## antiperovskite Sr3PbO (Pm-3m)
WC results
cell volume per atom: 26.9 Å³/atom
observed: volume = 27.32 Å³/atom (diffraction)

## VNbO₄ (P2₁/c)
PBE results
cell volume per atom: 10.2 Å³/atom

## K₂Te₃ (Pnma)
PET-OMat-S (machine-learned potential) results
cell volume per atom: 39.4 Å³/atom
observed: volume = 38.32 Å³/atom (diffraction)

## antifluorite Na₂Te, uniaxial strain ∥ [111]: +2.4%
PW91 results
cell volume per atom: 33.2 Å³/atom
observed: unstrained Na2Te (Fm-3m): volume = 32.42 Å³/atom (diffraction)

## KLiSe₂ (P6₃/mmc)
MACE-MPA-0+D3(BJ) (machine-learned potential) results
cell volume per atom: 25.2 Å³/atom

## GdIr₃ (Pm3̄m)
PET-OMat-S (machine-learned potential) results
cell volume per atom: 16.9 Å³/atom

## EuZrC₄ (C2/m)
PBEsol results
cell volume per atom: 12.8 Å³/atom

## HfSi₂ (P6/mmm)
PBEsol results
cell volume per atom: 16.0 Å³/atom
observed: HfSi2 (Cmcm): volume = 16.23 Å³/atom (diffraction)

## MnFe₂Co (C2/m), uniaxial strain ∥ [100]: -3.6%
PBE results
cell volume per atom: 11.2 Å³/atom

## HfW (P4/mmm)
PBE results
cell volume per atom: 18.7 Å³/atom

## Ni3Ag3Sn2 (Pm)
PBEsol results
cell volume per atom: 15.4 Å³/atom

## InF3 (R-3c), at 15 GPa
PET-MAD-S 1.6 (machine-learned potential) results
cell volume per atom: 11.6 Å³/atom
observed: InF3 (R-3c) at ambient pressure: volume = 15.19 Å³/atom (diffraction)